DFT results

Compound & Space group & System & measured & Functional & Remark & Result \\
\hline
α-NiMoO4 & C2/m & +2.4% biaxial strain in the (001) plane, other dimensions held & unstrained NiMoO4 (C2/m): ordered moment = 1.62 μB (for Ni, 1.5 K, neutron powder diffraction) & HISS & - & directionally averaged hole effective mass (harmonic mean) 1.429 m_0; maximum spin magnetic moment on a single atom 1.788 μB \\
Fe5Ni4Si3 & Imm2 & Imm2 order with 83% unlike pairs & - & r2SCAN & - & average DOS within approximately ±0.4 eV of the Fermi level 0.738 states/eV per atom; near-E$_F$ spin polarization -44.76 %; maximum spin magnetic moment on a single atom 2.161 μB \\
ordered Mg$_{0.25}$Cd$_{0.25}$Hg$_{0.5}$Se & P3m1, no. 156 & - & - & SOGGA & - & V/N 27.8 Å3/atom \\
TiMoReS6 & P3m1 & at 2 GPa & - & r²SCAN+rVV10 & - & average DOS within approximately ±0.2 eV of the Fermi level 0.324 states/eV per atom; near-E$_F$ spin polarization 52.52 %; maximum spin magnetic moment on a single atom 0.472 μB \\
Mg$_4$Sn$_3$ & Immm, no. 71 & +5.4% shear, axes [100] and [010] & - & PET-OMAD-S (machine-learned potential) & - & energy difference ΔE with respect to the unstrained lattice 2.662 meV per atom; shear stress τ 0.692 GPa \\
Lu$_5$TiZn$_6$ & Immm, no. 71 & - & - & r²SCAN+D3(BJ)-ATM & - & total magnetic moment per atom 0.13 μB/atom \\
CsNa$_2$P & R$\bar{3}$m, no. 166 & fixed CsNa$_2$As cell & - & HSEsol & - & effective mass of electrons 0.15 m_0 \\
IAtCl$_2$ & P$\bar{1}$, no. 2 & - & - & optB86b-vdW & - & calculated min. direct gap 0.907 eV \\
Mn$_2$PtPdNi$_2$ & P4/mmm, no. 123 & pressurized to 6 GPa & - & HSE06 & - & average DOS within approximately ±0.2 eV of the Fermi level 0.329 states/eV per atom; near-E$_F$ spin polarization -34.96 %; maximum spin magnetic moment on a single atom 4.055 μB \\
RbCd4P2Bi & R-3m & - & - & HSE06 & - & calculated band gap 0.00 eV \\
Ca$_4$Pd$_3$PtZn$_2$ & C2, no. 5 & - & - & r2SCAN & - & formation energy from the elements -0.77 eV per atom \\
Ge$_4$Si$_5$C$_3$ & Pm, no. 6 & - & - & PBEsol & - & V/N 15.9 Å3/atom \\
ordered Ge$_{0.875}$Si$_{0.125}$ & P$\bar{4}$m2, no. 115 & uniaxial strain ∥ [100]: +2% & - & PBEsol & - & lowest Γ-point phonon frequency excluding acoustic modes (imaginary reported as negative) 67.04 cm-1 \\
V2CrRu9 & P4/mmm & - & - & MACE-MPA-0 (machine-learned potential) & - & formation energy from the elements -0.01 eV per atom \\
BiSbSTe2 & Cm & - & - & PET-OMat-S (machine-learned potential) & doubtful: it relaxed to a cell whose proportions differ from the given one's by over 8% & V/N 32.5 Å3/atom \\
BaSrNi2Rh4In8 & P2/m & on the lattice of BaSrIr2Rh4In8 & - & HISS+SOC & - & calculated band gap 0.00 eV \\